KCuS [P-6m2] by DFT-LDA → calculated energy gap 0.5 eV
ordered Cs0.5Rb0.5Ga0.5In0.5O2 [P2/m, monoclinic] by mTASK → electron band mass 0.35 m₀
LaBN2 [R-3m] by TASK → hole conductivity effective mass (directional harmonic mean) 0.862 m₀
Ba10CaLa [I4/mmm, tetragonal], (100) biaxial strain, ε = +1% by MACE-MPA-0 (machine-learned potential) (remark: without LO-TO splitting) → highest-frequency Γ mode without LO–TO splitting 109 cm^-1
SrCuCl4 [I4/mcm, tetragonal] by SevenNet-l3i5 (machine-learned potential) (remark: not the ground state; without LO-TO splitting) → highest-frequency Γ mode without LO–TO splitting 268 cm^-1
Ta2Pd [I4/mcm, tetragonal], at the lattice parameters of Ta2Ni by r2SCAN+rVV10 → DOS within ~0.2 eV of E_F 0.848 states/eV per atom
MgGeN2 [I-42d] by MACE-MPA-0 (machine-learned potential) → bulk modulus B_0 146 GPa
Hf5Sc3In [Fmm2, orthorhombic] by GGA-PBEsol → formation energy 0.0 eV/atom
WMo2Se2Te4 [P-6m2], -4.5% biaxial strain in the (0001) plane by rVV10 (remark: without LO-TO splitting) → highest-frequency Γ mode without LO–TO splitting 288 cm^-1
Bi2S2Se [R-3m, rhombohedral] by rev-vdW-DF2 → hole conductivity effective mass (directional harmonic mean) 0.255 m₀, Hill shear modulus 23.14 GPa, VRH-averaged elastic modulus E 57.61 GPa, elastic stiffness constant C11 87.25 GPa, elastic stiffness constant C12 26.54 GPa
rhombohedral BaTiO3, (0001) biaxial strain, ε = +0.8% by GGA-PBEsol → softest optical mode frequency at q = 0 (negative if unstable) 155.7 cm^-1, κ_l,avg (300 K) 5.969 W/m·K, κ_ph(300 K) perpendicular to the c axis 5.962 W/m·K, c-axis lattice thermal conductivity at room temperature 5.982 W/m·K, κ_l,avg (300 K, no isotope scattering) 5.988 W/m·K; vs measured: unstrained BaTiO3 (P4mm): thermal conductivity 3 W/(m K) (ceramic), thermal conductivity 5.5 W/(m K) (in the basal plane, 300 K, steady state), thermal conductivity 2.6 W/(m K) (single crystal, along c, 295 K, frequency-domain thermoreflectance)
HfSnPtS6 [P312, trigonal] by vdW-DF → volume 24 Å³ per atom